SrZrPd2Bi2 in R3m by PET-OMat-S (machine-learned potential) => bulk elastic modulus 57 GPa
PtSSn in P2_13, cubic, +1.12% shear strain between [110] and [001] by GGA-PBEsol => electron effective mass 1.44 m_e
GeO4Ti in Cmmm, orthorhombic, at 2.5 GPa by GGA-PBE => V/N 10 Å3/atom
Au3NiSn4 in P-3m1, trigonal by GGA-PBEsol => formation energy -0.2 eV atom⁻¹
CdMnTe2 in Cm, monoclinic, +3% uniaxial strain along [100] by HSE => calculated electronic band gap 2.2 eV [experiment: unstrained CdMnTe2 (alloy, F-43m): band gap 2.2 eV (293 K, optical absorption edge)]
YMoSe3 in P3m1 by PBE+D3(BJ) => N(E) within ~0.2 eV of E_F 0.484 states/eV per atom, spin polarisation near the Fermi level 1.12 %, max. atomic spin moment m_s 1.070 μB
RuTi in Pm-3m, cubic, on the lattice of ZrRu by PET-OMat-S (machine-learned potential) => modulus of rigidity (Hill average) 62.25 GPa, Hill-averaged Young's modulus 151.4 GPa, elastic modulus C11 218.3 GPa, elastic modulus C12 24.18 GPa, elastic modulus C44 45.88 GPa, Poisson's ratio (Voigt–Reuss–Hill average) 0.216
KAuO2 in Cmcm, -2% uniaxial strain along [001] by GGA-PBE (remark: doubtful: the k-points may have missed a band edge, or a crossing of bands) => electron effective mass 1.09 m_e
manganese gallium sulfide in I-4, tetragonal, spins ferromagnetic by rSCAN => max. atomic spin moment m_s 4.303 μB
B3N2P in Imm2, orthorhombic, +1.6% uniaxial strain along [100], other dimensions held by DFT-LDA => strain energy 3.437 meV per atom, axial stress under uniaxial loading (tensile positive) 9.231 GPa
HfSSe in R3m, rhombohedral by rev-vdW-DF2 => V/N 23 Å3/atom
Ge2SbScTe5 in P3m1, trigonal by rev-vdW-DF2 => V/N 29 Å3/atom
matlockite-type ClFSr by PET-OMat-S (machine-learned potential) => V/N 20 Å3/atom [experiment: volume 19.74 Å³/atom (diffraction)]
AlGa2P3 in I-4m2, tetragonal, +2% biaxial strain in the (001) plane by GFN1-xTB (tight binding) => V/N 23 Å3/atom
rubidium hexafluoroplatinate(IV) in P-3m1, trigonal by r²SCAN => calculated electronic band gap 3.2 eV
BST 50/50 in Pm, monoclinic, at 6 GPa by vdW-DF-C09 => electron effective mass 0.53 m_e
SrRuO3 in Imma, +0.75% biaxial strain in the (001) plane by PET-OMat-S (machine-learned potential) => strain energy 1.138 meV per atom, mean in-plane normal stress in the tension-positive convention 1.944 GPa
Cd3STe2 in Cm, monoclinic, at 2 GPa by GGA-PBE => V/N 31 Å3/atom
SbFeO2F2 in C2/c, +2% biaxial strain in the (100) plane by DFT-LDA => max. atomic spin moment m_s 4.115 μB
BiSbSeTe2 in Pm, monoclinic by HSE06@PBE => calculated electronic band gap 0.2 eV
ZnIn2O4 in I4/mmm, on the lattice of ZnLa2O4 by GGA-PBEsol => calculated electronic band gap 0.0 eV
Pb3Te7Zr2 in I4/mmm, tetragonal by GGA-PBE => calculated electronic band gap 0.0 eV
Al2BiLuO6 in Fm-3m, cubic by GGA-PBE => calculated electronic band gap 2.4 eV
CuNiRh in I4mm, tetragonal, -1% biaxial strain in the (001) plane by GGA-PBE => N(E) within ~0.2 eV of E_F 1.266 states/eV per atom, mean carrier speed at the Fermi energy 2.773 10⁵ m/s, spin polarisation near the Fermi level -38.41 %, max. atomic spin moment m_s 0.662 μB, strain energy 1.288 meV per atom
AsNb2P in Pc, monoclinic by GGA-PBE => cell length a 4.823 Å, b lattice parameter 4.823 Å, unit-cell edge length c 6.272 Å, density 7.192 g/cm³, mean NN distance 2.568 Å, lattice parameter β (conventional cell) 112.6 °
Al2SSe in P-6m2, hexagonal by revPBE+D3(BJ) => direction-averaged hole mass m_h (harmonic mean) 0.472 m_e
15R-zinc(II) sulfide by GGA-PBEsol => relative energy E_rel vs. the P63mc (form 1) polymorph 0.09 meV per atom
ZrBrCl in P4/nmm by DFT-LDA => formation energy -1.2 eV atom⁻¹
Mg2WB6 in P6/mmm, -1% biaxial strain in the (0001) plane by GGA-PBEsol => V/N 9 Å3/atom
BiO6ScSn2 in Imm2, orthorhombic, -4.5% biaxial strain in the (001) plane by PET-OMat-S+D3(BJ) (machine-learned potential) => strain energy 38.55 meV per atom, mean in-plane normal stress in the tension-positive convention -8.775 GPa
IrRu2NiAl4 in Pmm2 by DFT-LDA => N(E) within ~0.2 eV of E_F 0.214 states/eV per atom
BiSb in F-43m by PET-OMAD-S (machine-learned potential) => V/N 43 Å3/atom